DFT results

formula  symmetry  case  functional  remark  result  expt.
Sn2GeSe6  #12  two-dimensional (2D) nanosheet, 2-layer  PBE+D3(BJ)  -  ionization potential (IP) 5.76 eV  -
ZrV2  I41/amd  Na substituting for Zr, under +2.4% of biaxial strain in the (001) plane, 1 in 8  r²SCAN  -  substitutional energy 2.50 eV  -
Hg3S2Te  P3m1  Zn substituting for Hg (next to 3 S and 1 Te), 1 in 12  r²SCAN  -  calculated gap between the highest occupied and lowest unoccupied levels 0.000 eV  -
Rb2PtI6  Fm-3m  -  BLYP  -  volume per atom 43.7 Å³/atom  volume = 39.20 Å³/atom (diffraction)
GeSSe  P21/m  sheet, 1 layer  vdW-DF-cx  -  ionization potential (IP) 5.75 eV  -
SrSnP  #129  (100) surface plane, 4.3 Å thick film  PBEsol  -  mean NN distance 2.588 Å; film thickness measured between the outermost atomic centers 2.068 Å; minimum interatomic distance 2.438 Å  -
BiSb3Se2Te4  #8  neutral point defect Va(Sb) (site 3 of 3), 30-atom host supercell  revPBE+D3(BJ)  doubtful  net μ_spin per cell 0.402 μ_B; highest spin moment of any atom 0.027 μ_B  -
GeTe  -  (100)-cut slab, ≈12-Å-thick layer  PBEsol  -  ionization potential (IP) 4.25 eV  -
BeGePAs  #160  -  MACE-MPA-0 (machine-learned potential)  -  C44 38.11 GPa; ν (Hill average) 0.299; longitudinal sound velocity v_l (polycrystalline) 5.792 km/s; isotropic aggregate V_S 3.104 km/s; θ_D^el 387.4 K  -
SrCaPt2Cd  #44  (010) surface plane, 11.7 Å thick film  PBE  -  electron work function 3.20 eV  -
TiNbCN  #156  -  PET-OMAD-S (machine-learned potential)  -  formation energy per atom -0.87 eV/atom  -
Ag3In  Fmmm  -  PBE  -  electronic DOS in a window of about ±0.4 eV centered on the Fermi energy 0.282 states/eV per atom  -